Calculated properties

When a (001)-oriented surface of CoVO₄ (space group #12) (17.8 Å thick layer) is calculated with HSE06 hybrid DFT, the calculated smallest valence-to-conduction band gap at the same k-point is 2.630 eV. When a (110) film of Al₂SbBi (t ≈ 9 Å, outermost Bi atoms replaced with P) is calculated with HSE06 hybrid DFT, the calculated smallest valence-to-conduction band gap at the same k-point is 1.460 eV. When a (010)-oriented surface of Al₅NP₃As (space group #44) (3.8 Å thick layer) is calculated with DFT (PBEsol), the calculated smallest valence-to-conduction band gap at the same k-point is 1.370 eV. When Sr3AsBi (space group Pmmn) is calculated with WC, the calculated smallest valence-to-conduction band gap at the same k-point is 0.662 eV. When the (110) surface of LaLu2AlO6 (space group Pmn21) (9.3 Å film) is calculated with HISS, the calculated smallest valence-to-conduction band gap at the same k-point is 4.196 eV. We ran HSE06 hybrid DFT on CuI₂Br (space group #11) and found that its calculated smallest valence-to-conduction band gap at the same k-point is 1.746 eV and its direction-averaged hole mass m_h (harmonic mean) is 1.323 m_0. We ran HSE06 hybrid DFT on a (010)-oriented surface of ordered Mg₀.₄Cd₀.₆S₀.₄Se₀.₆ (space group #8) (4.2 Å thick layer) and found that its calculated smallest valence-to-conduction band gap at the same k-point is 3.417 eV. When Mg₃Sn₅O₈ (space group #35) is calculated with r2SCAN+rVV10, the calculated smallest valence-to-conduction band gap at the same k-point is 0.988 eV. When a sheet of ordered GeS₀.₅Se₀.₅ (space group #26) (3 monolayers) is calculated with PBE0@PBE, the calculated smallest valence-to-conduction band gap at the same k-point is 2.070 eV. In experiments on bulk GeS0.5Se0.5 (alloy, Pnma), the smallest direct gap is 1.38 eV (polarised absorption and photoreflectance). We ran DFT (PBEsol) on a (110)-oriented surface of cubic AlAs (10.0 Å thick layer) and found that its calculated smallest valence-to-conduction band gap at the same k-point is 1.228 eV. In experiments on bulk AlAs (cubic, F-43m), the smallest direct gap is 2.95 eV. We ran HSEsol on a (010)-oriented surface of PbCdOCl₂ (space group #14) (12.1 Å thick layer) and found that its calculated smallest valence-to-conduction band gap at the same k-point is 4.484 eV. When the (010) surface of SrLaCuSe3 (space group P21/m) (10.3 Å film) is calculated with HISS+SOC, the calculated smallest valence-to-conduction band gap at the same k-point is 2.330 eV. When a (112̄0)-oriented surface of ordered In₀.₇₅Ga₀.₂₅Te (space group #166) (4.3 Å thick layer) is calculated with HSE06 hybrid DFT, the calculated smallest valence-to-conduction band gap at the same k-point is 1.069 eV. When MgSnO3 (space group R3c) is calculated with HSEsol, the calculated smallest valence-to-conduction band gap at the same k-point is 4.236 eV. When ordered HfS₀.₅Se₁.₅ (space group #31) is calculated with optB88-vdW, the calculated smallest valence-to-conduction band gap at the same k-point is 0.728 eV. When HfS0.5Se1.5 (alloy, P-3m1) is measured, the band gap is 1.35 eV (300 K, optical absorption edge). When ordered Cd₀.₅Zn₀.₅S (space group #31) is calculated with rev-vdW-DF2, the calculated smallest valence-to-conduction band gap at the same k-point is 1.302 eV. When a (100)-oriented surface of CaO₂ (space group #33) (3.5 Å thick layer) is calculated with HSE06 hybrid DFT, the calculated smallest valence-to-conduction band gap at the same k-point is 4.914 eV. When AsSeCl (space group #11) is calculated with HSE06+D3, the calculated smallest valence-to-conduction band gap at the same k-point is 1.572 eV. When a (100)-oriented surface of ordered CdSe₀.₂Te₀.₈ (space group #119) (4.5 Å thick layer) is calculated with HSE03, the calculated smallest valence-to-conduction band gap at the same k-point is 2.355 eV. As measured, bulk CdSe0.2Te0.8 (alloy, F-43m) has a band gap of 1.43 eV (photoluminescence). When a (010)-oriented surface of imiterite Ag₂HgS₂ (7.9 Å thick layer) is calculated with HSE06 hybrid DFT, the calculated smallest valence-to-conduction band gap at the same k-point is 1.662 eV. We ran DFT (PBEsol) on a (100)-oriented surface of ZnSe (space group #59) (4.0 Å thick layer) and found that its calculated smallest valence-to-conduction band gap at the same k-point is 2.520 eV. Measurements on bulk ZnSe (sphalerite, F-43m) find a band gap of 2.58 eV (at Γ). We ran DFT-LDA on a (112̄0)-oriented surface of ordered PbS₀.₅Te₀.₅ (space group #160) (10.6 Å thick layer) and found that its calculated smallest valence-to-conduction band gap at the same k-point is 1.205 eV. We ran HISS+SOC on ordered InP₀.₆Sb₀.₄ (space group #5) and found that its calculated smallest valence-to-conduction band gap at the same k-point is 0.969 eV and its direction-averaged hole mass m_h (harmonic mean) is 0.134 m_0. When a sheet of In₂Sb₄Te₉ (space group #8) (1L nanosheet) is calculated with HSE06+D3, the calculated smallest valence-to-conduction band gap at the same k-point is 1.003 eV and the direction-averaged hole mass m_h (harmonic mean) is 0.302 m_0. We ran HISS on a (010)-oriented surface of Mg₂CdO₃ (space group #9) (15.1 Å thick layer) and found that its calculated smallest valence-to-conduction band gap at the same k-point is 4.100 eV. When FrGaSSe (space group #2) is calculated with r2SCAN meta-GGA, the calculated smallest valence-to-conduction band gap at the same k-point is 3.138 eV. We ran HISS on a (001)-oriented surface of Cu₂HfSSe₂ (space group #12) (19.9 Å thick layer) and found that its calculated smallest valence-to-conduction band gap at the same k-point is 1.768 eV. When a (100)-oriented surface of NaCd₂InS₄ (space group #121) (9.0 Å thick layer) is calculated with DFT-LDA, the calculated smallest valence-to-conduction band gap at the same k-point is 1.292 eV. When RbNa₂Bi (space group #225) is calculated with HISS, the calculated smallest valence-to-conduction band gap at the same k-point is 0.696 eV. When a (100)-oriented surface of Pb₄SnSe₅ (space group #12) (12.4 Å thick layer) is calculated with HSE12, the calculated smallest valence-to-conduction band gap at the same k-point is 1.361 eV. When a (100)-oriented surface of Cs₂MgCl₄ (space group #139) (10.1 Å thick layer) is calculated with DFT-LDA, the calculated smallest valence-to-conduction band gap at the same k-point is 4.860 eV. When a (112̄0)-oriented surface of BaMgAsH (space group #156) (9.0 Å thick layer) is calculated with HISS, the calculated smallest valence-to-conduction band gap at the same k-point is 2.791 eV.